Co(IO3)2·4H2O (P21/c): theory against experiment

Density: calculated: r2SCAN+rVV10 3.71 g/cm³ | measured: 3.46 g/cm³
Volume: calculated: r2SCAN+rVV10 10.26 Å³/atom | measured: 10.94 Å³/atom (diffraction)